DFT results

C4 N5 Se3 (P-1, triclinic), biaxial ε∥ = -2%, (001) plane; rVV10; V/N: 14.3 Å3/atom
Zr3Pd4Sb2As2 (I-42m); PBEsol; V/N: 21.1 Å3/atom
Hf2 Nb1 S5 Te1 (P3m1, trigonal); r2SCAN+rVV10; V/N: 22.5 Å3/atom
intermetallic SrLaSn₄ (P2/m, monoclinic); PBEsol; V/N: 30.4 Å3/atom
C₄H₁₀N₂O₄ (P2₁2₁2₁, orthorhombic), biaxial ε∥ = -0.5%, (001) plane; rVV10; V/N: 7.9 Å3/atom [expt.: unstrained C4H10N2O4 (P212121): volume 8.11 Å³/atom (diffraction)]
lanthanum zinc silicide (LaZnSi₂) (P2₁/m, monoclinic); PBEsol; V/N: 19.3 Å3/atom
C4H4TlI3N2 (P-1); r2SCAN+D3(BJ); V/N: 20.7 Å3/atom
CuAu-type NiPt; r2SCAN-L; V/N: 13.4 Å3/atom
Pb4 S1 Te3 (R3m, rhombohedral); MACE-MPA-0 (machine-learned potential); V/N: 35.0 Å3/atom
Au2Sn3Pb (Pn-3m); GAM; V/N: 28.9 Å3/atom
t-selenium, +1.5% uniaxial deformation along [11-20]; MACE-MPA-0+D3(BJ) (machine-learned potential); V/N: 28.8 Å3/atom [expt.: unstrained Se (P3121): volume 27.26 Å³/atom (diffraction)]
C6I6 (P21/c), -2.25% biaxial strain in the (001) plane; HSE06+D3; V/N: 26.1 Å3/atom [expt.: unstrained C6I6 (P21/c): volume 25.07 Å³/atom (100 K, diffraction)]
manganese iron cobalt carbide (Mn₂FeCoC₄) (I-4, tetragonal), -1.2% uniaxial deformation along [001]; HSE06 (remark: doubtful); V/N: 10.3 Å3/atom
TaS2 (Fmm2), started as Fmm2; LDA+SOC; V/N: 18.5 Å3/atom [expt.: TaS2 (P63/mmc): volume 19.18 Å³/atom (diffraction)]
Ca2LaInS4 (P2/m), +1.2% biaxial strain in the (001) plane; PBEsol; V/N: 24.8 Å3/atom
MnP-type vanadium monosulfide, biaxial ε∥ = -1.6%, (010) plane; PBEsol; V/N: 12.8 Å3/atom [expt.: unstrained VS (Pnma): volume 14.11 Å³/atom (diffraction)]
intermetallic MgYRh₂Ga₂ (P-3m1, trigonal); MS0; V/N: 17.4 Å3/atom
Al4 As1 P1 Sb2 (I-42m, tetragonal); r2SCAN; V/N: 25.3 Å3/atom
Ni5Al3 (P3m1); PBEsol; V/N: 11.9 Å3/atom
intermetallic Ti₈Ru₃Pd (P4/mmm, tetragonal); HSE03; V/N: 15.3 Å3/atom
TaMo6 (Fmmm); EAM (force field); V/N: 15.9 Å3/atom
C₆H₆N₂O₂Te (P-1, triclinic), 2 GPa; r2SCAN+D4+SOC; V/N: 10.2 Å3/atom
PbSnTeSe (Pmm2), -1% uniaxial strain along [100]; PET-OMAD-S (machine-learned potential); V/N: 30.2 Å3/atom
Hg3 S2 Se1 (P6₃mc, hexagonal); PET-OMat-S (machine-learned potential); V/N: 28.3 Å3/atom
MgCd6ZnS8 (P-42m), at 1 GPa; HSE06; V/N: 24.0 Å3/atom
PbZn2O3 (Immm); HSE06; V/N: 12.6 Å3/atom
Ge1 S4 Tl2 (C2/m, monoclinic); PBEsol; V/N: 22.4 Å3/atom
Ca1 Cd2 S1 Se2 (Imm2, orthorhombic); r2SCAN; V/N: 29.6 Å3/atom
lead strontium tin oxide (PbSrSn₂O₆) (P4/mmm, tetragonal), 6 GPa; r2SCAN; V/N: 13.1 Å3/atom
intermetallic NbW₇ (P4/mmm, tetragonal); HISS+SOC; V/N: 16.0 Å3/atom
intermetallic Co₃Cu₈ (C2/m, monoclinic); SevenNet-l3i5 (machine-learned potential); V/N: 11.6 Å3/atom
LaTaN2O (Fmmm), -1.5% uniaxial strain along [100]; HSE06; V/N: 12.9 Å3/atom